Simulation summary

We ran HSE06 hybrid DFT on Zr6CSb (R-3) and found that its volume is 21 Å³ per atom.
When RbKMg2Sb2 (P4mm) is calculated with r2SCAN meta-GGA, the volume is 33 Å³ per atom.
We ran r2SCAN+SOC on In3AlSe6 (R3) (+1.5% biaxial strain in the (0001) plane) and found that its volume is 25 Å³ per atom.
We ran DFT (PBEsol) on nickel aluminum germanide (Ni2AlGe) (P4/mmm) and found that its volume is 12 Å³ per atom.
When 8H-CSi (P63mc) (pressurized to 7.5 GPa) is calculated with PET-OMat-S (machine-learned potential), the volume is 10 Å³ per atom. In experiments on CSi (8-layer polytype, P63mc) at ambient pressure, the volume is 10.34 Å³/atom (diffraction).
When ordered In0.25Al0.75As (I-42m) is calculated with DFT (PBEsol), the volume is 24 Å³ per atom.
When NiOTe (P4/nmm) is calculated with DFT (PBEsol), the volume is 18 Å³ per atom.
We ran r2SCAN+SOC on GeMg2Se4 (I-42m) and found that its volume is 28 Å³ per atom.
When intermetallic RhCu3 (Pmmm) is calculated with r2SCAN meta-GGA, the volume is 12 Å³ per atom.
When Rb2HgF6 (Fm-3m) is calculated with AM05, the volume is 19 Å³ per atom.
We ran r2SCAN meta-GGA on ordered Zr0.5Ti0.5N (Pmma) and found that its volume is 11 Å³ per atom.
We ran DFT (PBEsol) on copper aluminum chloride (CuAlCl4) (I-4) and found that its volume is 25 Å³ per atom. In experiments on CuAlCl4 (Pna21), the volume is 25.06 Å³/atom (293 K, diffraction).